Simulation summary

With DFT (r2SCAN), we obtain for YScAsTe (Cm) a volume per atom of 25 Å3/atom. Calculations on monoclinic InRbP (C2/m, no. 12) with DFT-PBEsol yield a volume per atom of 28 Å3/atom. Calculations on orthorhombic Al5AuPtLa (Imm2, no. 44) with DFT (r2SCAN) yield a volume per atom of 19 Å3/atom. Calculations on orthorhombic AuMg2Sr (Cmcm, no. 63) with DFT-PBEsol yield a volume per atom of 25 Å3/atom. Calculations on monoclinic BiBa5SbO2 (Cm, no. 8) with DFT (r2SCAN) yield a volume per atom of 35 Å3/atom. Calculations on monoclinic cadmium pyroniobate (Cd2Nb2O7) (C2/m, no. 12) with SevenNet-l3i5 (machine-learned potential) yield a volume per atom of 16 Å3/atom. Experiment gives Cd2Nb2O7 (Fd-3m) a volume of 12.67 Å³/atom (diffraction). With vdW-DF, we obtain for antifluorite magnesium silicide a volume per atom of 22 Å3/atom. Measurements on it find a volume of 21.22 Å³/atom (diffraction). With DFT (r2SCAN), we obtain for monoclinic AlB4N4P (Cm, no. 8) a volume per atom of 8 Å3/atom. Calculations on tetragonal Cu4Si (I4/m, no. 87) with DFT (r2SCAN) yield a volume per atom of 12 Å3/atom. Calculations on orthorhombic RuNiIr6 (Cmmm, no. 65) with PET-OMat-S (machine-learned potential) yield a volume per atom of 14 Å3/atom. Calculations on monoclinic calcium nitride (Ca3N2) (C2/m, no. 12) with PET-OMAD-S (machine-learned potential) yield a volume per atom of 17 Å3/atom. With hybrid DFT (HSE06), we obtain for Sr2InReO6 (P21/c) a volume per atom of 13 Å3/atom. With DFT (r2SCAN), we obtain for LaCuNiGe2 (P4/nmm) a volume per atom of 18 Å3/atom. Calculations on hexagonal PdSmP (P63/mmc, no. 194) with DFT-PBEsol yield a volume per atom of 20 Å3/atom. Calculations on orthorhombic Ba5Se2S2Te (Immm, no. 71) with DFT (r2SCAN) yield a volume per atom of 37 Å3/atom. With DFT (r2SCAN), we obtain for monoclinic Al4Sc4GaYN10 (C2, no. 5) a volume per atom of 10 Å3/atom.